First-principles data

Calculations on ZnC2O4 [P21/c] with r2SCAN+D3(BJ)-ATM yield a calculated width of the largest electronic gap close to E$_{F}$ of 3.722 eV and a calculated ε(lowest unoccupied) − ε(highest occupied) of 3.722 eV.

Calculations on the point defect Sn$_{\mathrm{Al}}$ (site 3 of 7) in ordered Ga$_{0.125}$Al$_{0.875}$Sb [P3m1, No. 156] (1 in 21) with HSE06 (remark: doubtful: a missing or small moment may come from starting with too little spin, or none) yield a calculated width of the largest electronic gap close to E$_{F}$ of 0.826 eV and a calculated ε(lowest unoccupied) − ε(highest occupied) of 0.000 eV.

With r²SCAN, we obtain for Ag$_{8}$Te$_{23}$SI$_{8}$ [P1, No. 1] a calculated width of the largest electronic gap close to E$_{F}$ of 1.223 eV and a calculated ε(lowest unoccupied) − ε(highest occupied) of 1.223 eV.

With LDA, we obtain for Zn substituting for In (site 3 of 5) in In5Ga3N8 [Pm] (1 in 10) a calculated width of the largest electronic gap close to E$_{F}$ of 0.293 eV and a calculated ε(lowest unoccupied) − ε(highest occupied) of 0.000 eV.

Calculations on the point defect Sn$_{\mathrm{Si}}$ in K$_{2}$SiAs$_{2}$ [Ibam, No. 72] (1 in 10) with HSE06 yield a calculated width of the largest electronic gap close to E$_{F}$ of 1.730 eV and a calculated ε(lowest unoccupied) − ε(highest occupied) of 1.730 eV.

With HSE06, we obtain for Sb$_{2}$Se$_{2}$Te [R$\bar{3}$m, No. 166] a calculated width of the largest electronic gap close to E$_{F}$ of 0.767 eV and a calculated ε(lowest unoccupied) − ε(highest occupied) of 0.767 eV.

With HSE06, we obtain for ordered ZnSnAs$_{0.5}$Sb$_{1.5}$ [C2, No. 5] a calculated width of the largest electronic gap close to E$_{F}$ of 0.424 eV and a calculated ε(lowest unoccupied) − ε(highest occupied) of 0.424 eV.

Calculations on the point defect Ge$_{\mathrm{In}}$ in ordered YSc$_{1.5}$In$_{0.5}$N$_{3}$ [Pmmm, No. 47] (1 in 4) with r²SCAN yield a calculated width of the largest electronic gap close to E$_{F}$ of 0.938 eV and a calculated ε(lowest unoccupied) − ε(highest occupied) of 0.000 eV.

Calculations on the point defect Se$_{\mathrm{B}}$ in w-BN (1 in 24) with ωB97X yield a calculated width of the largest electronic gap close to E$_{F}$ of 1.854 eV, a calculated ε(lowest unoccupied) − ε(highest occupied) of 0.000 eV, a net spin magnetization integrated over the cell of 1 Bohr magnetons and a maximum atom-resolved spin moment of 0.398 Bohr magnetons. Measurements on undoped BN (phase not stated) find a band gap of 6.4 eV (300 K, indirect).

With AM05, we obtain for the neutral point defect Va$_{\mathrm{P}}$ in CrVO4-type AlPO$_{4}$ (48-atom cell) a calculated width of the largest electronic gap close to E$_{F}$ of 3.296 eV and a calculated ε(lowest unoccupied) − ε(highest occupied) of 0.161 eV. Experimentally, undoped AlPO4 (phase not stated) has an optical gap of 8.1 eV.

Calculations on Se substituting for Cl in Cs2NaTbCl6 [Fm-3m] (1 in 18) with PBEsol yield a calculated width of the largest electronic gap close to E$_{F}$ of 0.865 eV and a calculated ε(lowest unoccupied) − ε(highest occupied) of 0.027 eV. Measurements on Cs2NaTbCl6 (Fm-3m) find an optical gap of 5.08 eV (nanostructure, UV-vis absorption).

With HSE06, we obtain for the neutral point defect Va$_{\mathrm{Na}}$ in NaMnO$_{4}$ [P2$_{1}$/c, No. 14] (24-atom cell) (remark: doubtful) a calculated width of the largest electronic gap close to E$_{F}$ of 1.510 eV.